DFT results

Crystal  Symmetry  System  Theory  Result  experiment
Co7 Pt1  Fmm2  -  r2SCAN meta-GGA  magnetic energy difference ΔE = E_other − EFM (lowest-energy other order) 130 meV per magnetic atom  -
Cs4 O1 Pt2  C2/m  -  r2SCAN+rVV10  cell volume per atom 28.1 Å³/atom  -
Br6 Cs2 In1 Sc1  Fm3̄m  -  r2SCAN+rVV10  cell volume per atom 37.2 Å³/atom  -
F2 Lu1 Se2 Y1  Immm  -  r2SCAN meta-GGA  E_form -3.11 eV atom⁻¹  -
Cr2 La3 N6  I4/mmm  without spin polarization  r2SCAN meta-GGA  bulk modulus B0 167 GPa  -
V2MoO6  P42/mnm  double counting: following, kelvin: 600  PBEsol+DMFT at 600 K, paramagnetic  gap in the paramagnetic DMFT spectral function 0.4 eV; largest persistent on-site moment along one axis in the paramagnetic DMFT solution 1.8 Bohr magnetons; largest DMFT instantaneous on-site magnetic moment (z component) 2.14 Bohr magnetons  -
Ca1 Mg1 N4 Sn2  R3̄m  -  r2SCAN meta-GGA  theoretical density 6.12 g/cm3; decomposition energy ΔEd (compound minus competing phases) 47 meV atom⁻¹; cohesive energy 4.19 eV atom⁻¹  -
IrBe  Pm-3m  -  DFT (PBE)  theoretical density 15.23 g/cm3; decomposition energy ΔEd (compound minus competing phases) -254 meV atom⁻¹; cohesive energy 6.09 eV atom⁻¹; N(EF) 0.60 per eV per atom  -
Cl1 I3 Pt1  Cc  -  r2SCAN meta-GGA  computed minimum direct band gap 0.93 eV  -
Ga1 N2 P1  I4̄2d  -  r2SCAN meta-GGA  magnetic moment 0.00 μB/atom  -
Cl2 Cs1 I4 Nb1  Cm  -  HSEsol  computed Eg 1.36 eV  -
Cr2P2O7  C2/m  -  r2SCAN+U  theoretical density 3.57 g/cm3; decomposition energy ΔEd (compound minus competing phases) 45 meV atom⁻¹  -
Cu3 Na1 Se2  R3m  -  HSE06 hybrid DFT  E_form -0.47 eV atom⁻¹  -
Cs1 Lu1 Mn1 Se3  Cmcm  -  r2SCAN+rVV10  computed Eg 2.18 eV  -
tellurium trioxide  P6₃22  -  r2SCAN+rVV10  magnetic moment 0.00 μB/atom  -
gadolinium borate  P2₁2₁2₁  -  DFT (PBE)  cell volume per atom 10.8 Å³/atom  GdBO3 (P63/mmc): volume = 12.60 Å³/atom (diffraction)